First-principles data

cadmium thioaluminate (I41/amd), Bi_Cd defect, 1 out of 4; LAK (remark: doubtful: it includes the strain energy of another functional's geometry); substitutional energy 3.7 eV
hafnium titanate(100) surface (P-421m), 9.5-Å-thick slab; HSE; CBM depth below vacuum 4.1 eV
Al2CuO2S2 (Imma), As_S defect, 1 out of 8; GGA-PBEsol; DOS within ~0.4 eV of EF 0.260 states/eV per atom
BeGeAs2 (R3m), (11-20) surface, 5.7 Å film; LDA; avg. NN distance rNN 2.255 Å; film thickness (nucleus to nucleus) 4.240 Å; minimum interatomic distance 2.165 Å
InZr2C MAX phase(10-10) surface, 5.8-Å-thick slab; r²SCAN; DOS within ~0.2 eV of EF 0.752 states/eV per atom
Al2PSb(11-20) surface (P3m1), 18.4-Å-thick slab; PET-OMat-S (machine-learned potential); specific surface energy 0.4 J m-2
InSc2YN4 (I-4m2), Hf_Sc defect (site 1 of 2), 1 out of 8; GGA-PBE; lattice parameter along the a axis 4.676 Å; lattice parameter c 9.388 Å; average distance from the dopant site to its 6 nearest neighbors 2.249 Å; relative change in mean atomic volume 0.418 %
Si3CGe2 (P3m1), neutral C-on-Si antisite (next to 1 C), 24-atom cell; GGA-PBEsol; DOS within ~0.4 eV of EF 0.145 states/eV per atom
ZnMgO2 (P3m1), Sb_Mg defect (site 1 of 2), 1 out of 8; GGA-PBE; computed width of the largest electronic gap close to EF 1.012 eV; computed energy gap between occupied and unoccupied states 0.000 eV [observed: Mg0.5Zn0.5O (alloy): band gap = 4.5 eV (film)]
gallium(010) surface (Cmce), 15.3-Å-thick slab; GGA-PBEsol; DOS within ~0.2 eV of EF 0.540 states/eV per atom
ZnCd3Te3Se (R3m); Stillinger-Weber (force field); V/N 31 Å³/atom
schiavinatoite (BNbO4), (110) surface plane, 4.4-Å-thick slab; HSE06@PBE; ionization potential 9.0 eV
Al2In3P2As3 (Cm), V_As⁰ defect (site 2 of 3), supercell of 30 atoms; r²SCAN+D4 (remark: doubtful); net spin magnetization integrated over the cell 0.333 Bohr magnetons; maximum spin magnetic moment on a single atom 0.034 Bohr magnetons
monoclinic sodium nickel oxide; GGA-PBEsol (remark: doubtful: the average over energy may be far from the value at the Fermi level itself, and can even change the other way); spin polarization near the Fermi level 85.42 %
rutile zinc fluoride; PBEsol+D3; V/N 11 Å³/atom [observed: volume = 11.55 Å³/atom (diffraction)]
MoW2S5Se (Cm), nanosheet, 2 layers thick; LDA (remark: doubtful); ionization potential 5.2 eV
rutile-type chromium dioxide; GGA-PBEsol; net magnetic moment μ 0.7 Bohr magnetons per atom [observed: saturation moment per atom = 0.677 μB (extrapolated to 0 K)]
MoWO6 (P4/nmm), V_O⁰ defect (next to 1 W), supercell of 32 atoms; GGA-PBEsol (remark: doubtful); net spin magnetization integrated over the cell 0.219 Bohr magnetons; maximum spin magnetic moment on a single atom 0.017 Bohr magnetons
Mo2WTaSi8 (Cmm2); PET-OMat-S (machine-learned potential); lowest zone-center optical phonon frequency (negative if imaginary) 117.0 cm⁻¹
Zr4S2Se3Te3 (P3m1), V_Zr⁰ defect (site 1 of 4), supercell size: 48 atoms, reference: pure elements; LDA (remark: doubtful: it includes the strain energy of another functional's geometry); defect formation enthalpy ΔHf 4.4 eV
AlGa3B2P6 (Pm), neutral P-on-Ga antisite (site 2 of 3), 24-atom cell, from the pure elements; GGA-PBEsol (remark: doubtful: it includes the strain energy of another functional's geometry); defect formation enthalpy ΔHf 1.9 eV
Al16Ir7Ti6 (Fm-3m), Ge_Al defect (9-fold site), 1 out of 16; GGA-PBE; DOS within ~0.4 eV of EF 0.417 states/eV per atom
Al5GaAsP5 (Pmm2); LDA (remark: doubtful: it includes the strain energy of another functional's geometry); GaAl5As6–GaAl5P6 mixing energy (Pmm2 endmembers as reference) 4.277 meV/atom
MoSSe (P-6m2), Br_S defect, 1 out of 8; PBE+D3(BJ); lattice parameter along the a axis 3.225 Å; lattice parameter c 12.47 Å; average distance from the dopant site to its 3 nearest neighbors 2.646 Å; relative change in mean atomic volume 1.677 %
CoFe, slab cut parallel to the (110) plane, t ≈ 10 Å, outermost Co atoms replaced with Mn; GGA-PBEsol; avg. NN distance rNN 2.410 Å; vertical distance between the top and bottom atoms 8.078 Å; dNN between a substituted site and the rest of the film 2.439 Å
Zr3Hf2N5 (C2/m), V_N⁰ defect (site 3 of 3), supercell size: 30 atoms, reference: pure elements; GGA-PBE (remark: doubtful: it includes the strain energy of another functional's geometry); defect formation enthalpy ΔHf 3.3 eV
LaPtIn (P-62m), (10-10) surface, 6.6 Å film; r²SCAN; specific surface energy 1.1 J m-2
Al2In3PAs4(11-20) surface (R3m), 6.3-Å-thick slab; SCAN; CBM depth below vacuum 4.7 eV
NiAl (R-3m); LDA; DOS within ~0.4 eV of EF 0.410 states/eV per atom
Na4SnS4 (P-421c); HSE06@PBE; computed band gap 3.0 eV [observed: Na4SnS4 (tetragonal, second modification): band gap = 3.25 eV]
Al4Sb3P (P-43m); GGA-PBEsol; lattice parameter along the a axis 5.989 Å
Al2GaInN4 (P-42m), N_Al⁰ defect, supercell of 32 atoms; GGA-PBE; average nearest-neighbor outward relaxation at the defect site 0.106 Å; greatest distance moved by any host atom 0.378 Å